Calculated properties

At the DFT (PBE) level, a PdNi$_{2}$(11-20) slab (P-3m1) (thickness t = 6.6 Å) shows a N(E) within ~0.2 eV of E$_{F}$ of 1.776 states/eV per atom, a spin polarization P close to the Fermi level of -74.54 % and a max. atomic spin moment m$_{s}$ of 0.850 μ_B.
According to DFT (PBE), an Y$_{2}$O$_{3}$(0001) slab (R-3c) (thickness t = 7.6 Å) has an electron affinity of 1.4 eV. Experimentally, Y2O3 (Ia-3) has an electron affinity of 1.84 eV.
At the DFT-LDA level, BiSb$_{3}$S$_{6}$ (Cm) shows a computed band gap E$_{g}$ of 0.9 eV.
At the mBJ level, a neutral F interstitial in alpha-AlF3 (R-3c) (32-atom cell) shows a net μ$_{spin}$ per cell of 1 μ_B and a max. atomic spin moment m$_{s}$ of 0.876 μ_B.
At the DFT (PBE) level, hexagonal WSi2 (P6422) shows a unit-cell parameter a of 4.615 Å, a cell parameter along the c axis of 6.645 Å, a D$_{calc}$ of 9.757 g/cm3, an average nearest-neighbor distance of 2.579 Å and a shortest interatomic distance of 2.572 Å. Experimentally, WSi2 (P6422) has a = 4.614, c = 6.414 Å (CrSi2 type, hexagonal, 300 K) and a density of 10.12 g/cm³ (CrSi2 type (C40), X-ray density).
According to r2SCAN+rVV10, TaSnSe4 (P-3m1) has a N(E) within ~0.4 eV of E$_{F}$ of 0.295 states/eV per atom.
At the DFT (PBE) level, a RhCo(10-10) slab (R-3m) (thickness t = 4.6 Å) shows a N(E) within ~0.2 eV of E$_{F}$ of 1.445 states/eV per atom, a spin polarization P close to the Fermi level of -33.98 % and a max. atomic spin moment m$_{s}$ of 2.079 μ_B.
According to rSCAN, a neutral Ta monovacancy in Ta$_{2}$N (P-31m) (periodic cell with 27 atoms) has a N(E) within ~0.4 eV of E$_{F}$ of 0.334 states/eV per atom.
According to DFT (PBEsol), Cu (Fm-3m) has a unit-cell parameter a of 3.558 Å, a D$_{calc}$ of 9.372 g/cm3, an average nearest-neighbor distance of 2.516 Å and a shortest interatomic distance of 2.516 Å. In the lab, it shows a = 3.61 Å (fcc, 298 K) and a density of 8.93 g/cm³ (cubic, 298 K).
According to DFT (PBE), ordered Cd$_{0.5}$Hg$_{0.5}$Te (P-4m2) has a cell volume per atom of 37 Å³ per atom.
According to DFT (PBE), a Sn$_{2}$Si$_{3}$CGe$_{4}$(010) slab (Cm) (thickness t = 3.9 Å) has an electron affinity of 4.2 eV.
At the DFT-LDA level, a CuInSe$_{2}$(11-20) slab (R3m) (thickness t = 8.2 Å) shows a computed band gap E$_{g}$ of 0.3 eV. Measurements on bulk CuInSe2 (chalcopyrite, I-42d) find a band gap of 1.0 eV (direct).
According to SevenNet-0 (machine-learned potential), a (001) slab of VO$_{2}$(R) (thickness t = 5.7 Å) has an E$_{surf}$ of 1.0 J/m2.
According to r2SCAN meta-GGA, a neutral Mo monovacancy in TiMoRh$_{3}$Co$_{3}$ (P4mm) (periodic cell with 32 atoms) has a N(E) within ~0.4 eV of E$_{F}$ of 0.781 states/eV per atom and a spin polarization P close to the Fermi level of -39.28 %.
According to DFT (PBE), an ordered NiGe$_{0.5}$Si$_{0.5}$(100) slab (P2$_{1}$) (thickness t = 4.6 Å) (remark: doubtful: it includes the strain energy of another functional's geometry) has an E$_{surf}$ of 0.7 J/m2.
At the DFT (PBE) level, an Y substitutional on Zr (site 1 of 3) in ordered Hf$_{0.25}$Zr$_{0.75}$S$_{2}$ (Pm) (1/6 substitution) (remark: doubtful: it includes the strain energy of another functional's geometry) shows a ΔE$_{sub}$ of 0.2 eV.
At the DFT (PBEsol) level, a neutral Li interstitial in NbP (I4$_{1}$md) (36-atom simulation cell, P-rich chemical potentials) (remark: doubtful) shows an E$_{f}$ of 0.9 eV.
At the r2SCAN meta-GGA level, a Zn$_{2}$CdS$_{3}$(100) slab (Cmc2$_{1}$) (thickness t = 11.9 Å) shows a computed band gap E$_{g}$ of 2.7 eV.
According to DFT (PBE), a ZnZr$_{2}$(101) slab (I4/mmm) (thickness t = 9.5 Å) has a N(E) within ~0.2 eV of E$_{F}$ of 1.123 states/eV per atom.
At the r2SCAN+rVV10 level, the (11-20) surface of Zr2CS MAX phase (P63/mmc) (5.1 Å film) shows an electron work function of 3.4 eV.
According to DFT (PBEsol), BaTeO3 (P21/m) has a cell volume per atom of 18 Å³ per atom. In the lab, it shows a volume of 18.76 Å³/atom (diffraction).
At the SCAN level, hexagonal Mg4AsBr3Cl2 (No. 189) shows an E$_{mix}$ (ref. Mg$_{4}$AsCl$_{5}$ and Mg$_{4}$AsBr$_{5}$, both P-62m) of -6.931 meV per atom.
According to PET-OMAD-S (machine-learned potential), Zr$_{3}$WRu$_{2}$Si$_{3}$ (Amm2) (remark: without LO-TO splitting) has a highest-frequency Γ mode without LO–TO splitting of 411 1/cm.
According to DFT (PBEsol), an ordered Cd$_{0.5}$Zn$_{0.5}$Se$_{0.5}$Te$_{0.5}$(11-20) slab (R3m) (thickness t = 4.3 Å) has an electron affinity of 3.5 eV.